Calculated properties

rock salt chromium nitride by PBEsol → spin magnetic moment of Cr 1.88 Bohr magnetons; vs experimental value: ordered moment = 2.4 μB (for Cr, in the orthorhombic phase below the Néel point, by neutron diffraction)